First-principles data

According to SevenNet-l3i5+D3(BJ) (machine-learned potential), Y3In2Ga2AlN8 (space group C222) has a max. Γ phonon freq. (computed cell) of 675.6 cm-1. At the HSEsol level, SnGeBi₄Se₈ (space group #8) shows a theoretical lowest direct band-gap energy E_dir of 0.218 eV. At the DFT (PBE) level, M'-TaYO₄ shows a ΔEf of -3.25 eV atom⁻¹. Experimentally, it has a formation enthalpy of -2067 kJ/mol (M' monoclinic, powder, 298 K, oxide melt solution calorimetry with literature oxide enthalpies). According to DFT (PBE), the (100) VHfO₄ surface (space group #65) (6.5 Å thick film) has an electron affinity χ of 5.82 eV.